DFT results

At the r²SCAN level, monoclinic scandium oxide Sc₄O (space group #10) shows a maximum atomic magnetic moment μ_max of 0.26 Bohr magnetons, a net magnetization of 0.00 T, an absolute value of the spin polarization at E_F of 0.00 % and an energy of the lowest non-ferromagnetic order relative to the ferromagnetic state of -6 meV per magnetic atom.

At the r2SCAN+rVV10 level, a (1 0 1) slab of tetragonal Li₂BaGeO₄ (space group #121) shows a surface energy of 0.97 J/m2.

At the r²SCAN level, a (0 1 1) slab of orthorhombic La₂Pd₄Ga₃ intermetallic (space group #64) shows a workfunction of 3.50 eV.

According to r²SCAN, orthorhombic ordered Sr₀.₅Ca₀.₅RuO₃ (space group #26) has a formation energy per atom of -2.05 eV atom⁻¹.

At the r²SCAN level, tetragonal ordered Hf₁.₅Zr₀.₅Tc (space group #123) shows a magnetic moment of 0.00 μB/atom.

At the r²SCAN level, Rh3Si7 (space group Im-3m) (remark: +1.18 eV on another face) shows an atomic hydrogen adsorption energy minus CO adsorption energy from the r²SCAN meta-GGA of 0.66 eV.

According to r²SCAN, rhombohedral Na₈Al₆Si₆O₂₅ (space group #146) has a magnetic moment of 0.00 μB/atom.

When Pb3O2Br2 (Pnma) is measured, the formation enthalpy is -738.06 kJ/mol, or -1.0928 eV/atom. At the r²SCAN level, Pb3O2Br2 (space group Pnma) shows a formation energy per atom of -1.25 eV atom⁻¹.

According to r2SCAN+rVV10, tetragonal CuAl₃As₂Se₂ (space group #115) has a m*_DOS,e of 1.14 m_e, a hole DOS mass of 2.39 m_e, a minimum CB to CB+1 separation ΔE_min around the CBM of 0.00 eV, a minimum directional electron effective mass of 0.32 m_e, an effective electron mass m_n* in the direction of largest mass of 1.85 m_e and an energy separation between the CBM and the opposite-spin conduction band edge of 0.00 eV.

According to r²SCAN, triclinic BaBi₃Fe₃TiO₁₂ (space group #1) (remark: the magnetic order is undecided) has a magnetic moment of 0.25 μB/atom.

According to the study of adsorption in HSE06+D4 (starting from r2SCAN+rVV10's structures), the (101) surface of AgTa2Te4 (space group C2/m) (slab: large) has a ΔE_ads(CO) at the HSE06-D4 level of -1.33 eV.

At the r²SCAN level, tetragonal Ti₃Pd₁₂Hg intermetallic (space group #123) shows a formation energy per atom of -0.56 eV atom⁻¹.

At the r²SCAN level, a (1 1 0) slab of tetragonal zinc gold gallium oxide Zn₂AuGaO₄ (space group #121) (remark: perhaps lowered by a distortion) shows a surface energy of 0.76 J/m2.

According to r²SCAN, the (100) surface of CdBeGe2N4 (space group I-4) has a surface energy of 1.78 J/m2.

At the r²SCAN level, monoclinic La₅B₂N₆ (space group #12) shows a magnetic moment of 0.00 μB/atom.

At the r2SCAN+rVV10 level, a neutral vacancy on the Cd sublattice in orthorhombic Mg₂CdTeSe₂ (space group #36) (in the cadmium-rich limit) shows an E_form of 3.29 eV.

At the r2SCAN+rVV10 level, a (0 1 1) slab of orthorhombic La₅As₄Se (space group #71) shows a workfunction of 3.09 eV.

According to r2SCAN+rVV10, tetragonal ordered Mg₀.₂Hg₀.₈Te (space group #82) has a volume per atom of 34.5 Å³/atom.

At the r²SCAN level, orthorhombic calcium cobalt carbide CaCoC₂ (space group #38) shows a maximum atomic magnetic moment μ_max of 1.07 Bohr magnetons, a net magnetization of 0.00 T, an absolute value of the spin polarization at E_F of 0.00 % and an energy of the lowest non-ferromagnetic order relative to the ferromagnetic state of -15 meV per magnetic atom.

Experiment gives CsSb2O4(PO4) (C2/m) a volume of 15.97 Å³/atom (diffraction). According to r2SCAN+rVV10, CsSb2O4(PO4) (space group C2/m) has a volume per atom of 16.1 Å³/atom.

At the r²SCAN level, a (1 2 1) slab of orthorhombic hafnium nickel germanide Hf₃Ni₄Ge₄ (space group #71) (remark: on (121), N next to Hf, H to Hf and Ni) shows a kinetic barrier to dissociation of surface-bound NH₃ with the r2SCAN meta-GGA of 0.83 eV and a r²SCAN transition state energy for dissociative chemisorption of NH₃ of -0.609 eV.

In the lab, SiC (P63mc) shows a density of 3.22 g/cm³ (4H, 298 K, from lattice parameters). In the lab, SiC (phase not stated) shows a cohesive energy of 1230 kJ/mol (298 K, enthalpy of atomization at 25 C). At the r²SCAN level, 4H-SiC (space group P63mc) shows a theoretical density of 3.23 g/cm³, an E_compound − E_competing phases of -294 meV atom⁻¹ and a cohesive energy (E_coh) of 6.44 eV atom⁻¹.

At the the RPA on formation and cohesion (on r2SCAN's orbitals) level, tetragonal yttrium hafnium nitride Y₄HfN₅ (space group #87) shows an ACFDT-RPA formation energy of -1.91 eV atom⁻¹ and an E_coh (RPA) of 6.64 eV atom⁻¹.

When TiS2 (hexagonal, P-3m1) is measured, the formation enthalpy is -407.1 kJ/mol (298 K). According to r2SCAN+rVV10, rhombohedral titanium sulfide TiS₂ (space group #166) has a formation energy per atom of -1.49 eV atom⁻¹.